{"formula": "rhombohedral ZnCd3MgTe5", "sg": "R3m", "xc": "PET-OMat-S+D3(BJ) (machine-learned potential)", "elastic modulus C44 [GPa]": 10.36, "Poisson's ratio ν_H in the Hill approximation": 0.361, "longitudinal wave speed c_L in a polycrystal [km s⁻¹]": 3.250, "transverse wave speed c_T in a polycrystalline solid [km s⁻¹]": 1.516, "Debye characteristic temperature from elastic data [K]": 158.4}
{"formula": "monoclinic La2Cl5At", "sg": "Pm", "case": "neutral Cl vacancy (VCl) (site 5 of 5), 32-atom supercell, elemental reference states", "xc": "HSE", "remark": "doubtful: this method may have relaxed the cell to another structure than the given one", "formation enthalpy [eV]": 4.03}
{"formula": "HfZrVS6", "sg": "P312", "case": "sheet, 2 layers", "xc": "LDA", "work function φ [eV]": 6.10}
{"formula": "tetragonal Co2B", "sg": "I4/mmm", "xc": "MACE-MPA-0 (machine-learned potential)", "cell volume per atom [Å^3/atom]": 9.5, "experiment": "Co2B (I4/mcm): volume 8.85 Å³/atom (diffraction)"}
{"formula": "hexagonal InMg3", "sg": "P6_3/mmc", "xc": "SevenNet-0 (machine-learned potential)", "formation enthalpy [eV/atom]": -0.08}
{"formula": "Cd2HgSeTe2", "sg": "Cmc21", "case": "Bi substituting for Se, 1 in 6", "xc": "HSE", "remark": "doubtful: it includes the strain energy of another functional's geometry", "energy of substitution [eV]": 2.30}
{"formula": "GeS2", "sg": "I-42d", "case": "Si substituting for Ge, 1 in 16", "xc": "LAK", "remark": "doubtful: it includes the strain energy of another functional's geometry", "energy of substitution [eV]": -1.00}
{"formula": "monoclinic In6NPAs4", "sg": "C2", "case": "Cd substituting for In (CdIn) (site 3 of 3), substituted fraction x = 1/24", "xc": "r²SCAN", "energy of substitution [eV]": 1.00}
{"formula": "monoclinic Cu5Se2O", "sg": "P2_1/m", "case": "P substituting for Se (PSe), substituted fraction x = 1/8", "xc": "SG4", "remark": "doubtful: it includes the strain energy of another functional's geometry", "energy of substitution [eV]": 0.37}
{"formula": "orthorhombic PdRb2F3Cl (110)", "sg": "Amm2", "case": "film thickness 7.1 Å", "xc": "HISS", "electron affinity χ [eV]": 1.77}
{"formula": "monoclinic InLa2SrN", "sg": "P2/m", "case": "Ga substituting for In (GaIn), substituted fraction x = 1/6", "xc": "PET-OMAD-S (machine-learned potential)", "energy of substitution [eV]": 0.41}
{"formula": "hexagonal CuMgAs (10-10)", "sg": "P6_3mc", "case": "film thickness 10.6 Å", "xc": "GGA-PBEsol", "surface energy γ [J/m2]": 1.16}